[r²SCAN] ScGe2 (Cmcm), no spin: mean atomic volume = 18.4 Å^3/atom
[r2SCAN+rVV10] trigonal B1 Se1 Ta1 (#164): mean atomic volume = 15.2 Å^3/atom
[r²SCAN] Y4Bi3Te (I4/mmm): mean atomic volume = 31.0 Å^3/atom
[HSE06] monoclinic strontium gallate (#14): mean atomic volume = 14.5 Å^3/atom [observed: volume = 14.42 Å³/atom (diffraction)]
[r²SCAN] monoclinic B4 Ho2 Ni5 (#12): mean atomic volume = 11.6 Å^3/atom
[r²SCAN] cubic Be1 Ru2 Ta1 (#225): mean atomic volume = 13.5 Å^3/atom
[r²SCAN] LuZn3P3 (P63/mmc): mean atomic volume = 18.9 Å^3/atom
[GGA-PBEsol] Nb4Cr2Si5 (Ibam): mean atomic volume = 14.0 Å^3/atom
[r²SCAN] monoclinic Ag2 Cd1 S4 Si1 (#7): mean atomic volume = 22.3 Å^3/atom
[r²SCAN] tetragonal C1 N1 Ta2 (#123): mean atomic volume = 10.9 Å^3/atom
[r2SCAN+rVV10] tetragonal As4 Ge1 Hg2 Si1 (#82): mean atomic volume = 24.4 Å^3/atom
[HSE06] tetragonal Cd2 Cu1 Ga1 Te4 (#82): mean atomic volume = 31.2 Å^3/atom
[r²SCAN] Cu5ZnGa4 (P4/mmm): mean atomic volume = 13.2 Å^3/atom
[r²SCAN] triclinic Ba1 Sb8 (#2): mean atomic volume = 36.5 Å^3/atom
[r2SCAN+rVV10] rhombohedral Sb4 Te3 (#166): mean atomic volume = 32.2 Å^3/atom
[r2SCANh] BaGa2As2 (P2/m): mean atomic volume = 25.9 Å^3/atom [observed: BaGa2As2 (P21/c): volume = 25.62 Å³/atom (200 K, diffraction)]